Formula  Space group  Case  Theory  Remark  Result  experiment
NaSrP  P-62m, no. 189  +1% biaxial strain in the (0001) plane  PBEsol  -  energy relative to the unstrained cell 1.311 meV/atom; mean in-plane stress, positive in tension 0.829 GPa  -
α-CsSnBr<sub>3</sub>  -  +2% uniaxial strain along [110]  HSE06@PBE  -  calculated smallest direct gap 1.217 eV  -
FeSi-type RuSi  P213  +3% biaxial strain in the (001) plane  PET-MAD-S 1.6 (machine-learned potential)  -  energy relative to the unstrained cell 14.97 meV/atom; mean in-plane stress, positive in tension 6.128 GPa  -
CdZnSeS  Pmm2  -2% biaxial strain in the (001) plane  Stillinger-Weber (force field)  -  volume 23 Å³ per atom  -
SrFePt  Imma, no. 74  -  rSCAN  -  density of states within about 0.2 eV of the Fermi level 0.551 states/eV per atom; spin polarisation near the Fermi level -54.07 %; largest spin moment on one atom 2.920 μB  -
Sn<sub>3</sub>SiO<sub>8</sub>  R-3, no. 148  -  rigid-ion Morse (force field)  -  shear modulus (Hill average) 111.8 GPa; Young's modulus (Hill average) 291.6 GPa; elastic constant C11 448.6 GPa; elastic constant C12 188.2 GPa; elastic constant C13 124.1 GPa; elastic constant C33 468.0 GPa  -
La2YLuO6  Pm  +1.6% biaxial strain in the (100) plane, other dimensions held  PET-OMat-S (machine-learned potential)  -  energy relative to the unstrained cell 6.789 meV/atom; mean in-plane stress, positive in tension 4.373 GPa  -
GaAlAsSb  Pmm2, no. 25  -  LAK  -  calculated band gap 0.7 eV  -
Ti<sub>8</sub>Si<sub>5</sub>Ge<sub>3</sub>  P2/m, no. 10  +2% uniaxial strain along [001]  r2SCAN  -  density of states within about 0.4 eV of the Fermi level 0.506 states/eV per atom  -
SrAu<sub>2</sub>Se<sub>4</sub>  I4<sub>1</sub>/a, no. 88  -  SevenNet-0 (machine-learned potential)  -  volume 27 Å³ per atom  -
wurtzite InN  P63mc  -3.6% biaxial strain in the (11-20) plane  MACE-MPA-0 (machine-learned potential)  without LO-TO splitting  top optical phonon 563 cm⁻¹  InN (F-43m): highest zone-centre phonon 457 cm⁻¹ (film, Raman scattering)
GaH<sub>2</sub>F  P4/mmm, no. 123  -  PET-MAD-S 1.6 (machine-learned potential)  -  lowest optical phonon at the zone centre (negative if imaginary) 131.1 cm⁻¹  -
GeSi<sub>2</sub>  P-3m1, no. 164  +2% biaxial strain in the (0001) plane  LDA  -  volume 21 Å³ per atom  -
Mg<sub>3</sub>CdZn<sub>4</sub>O<sub>8</sub>  Pm, no. 6  -  PBE+D4  -  hole mass (harmonic mean over directions) 0.675 m_e  -
WSTe  Cm  -  PBE+D3(BJ)  -  lattice constant a 13.57 Å; lattice constant b 3.335 Å; lattice constant c 10.28 Å; density 8.861 g/cm³; mean distance to the nearest neighbour 2.502 Å; β of the conventional cell 123.9 °  -
β-InSe  P6<sub>3</sub>/mmc, no. 194  -  PBE+D3(BJ)  -  elastic constant C33 36.38 GPa; elastic constant C44 8.25 GPa; Poisson's ratio (Hill average) 0.278  -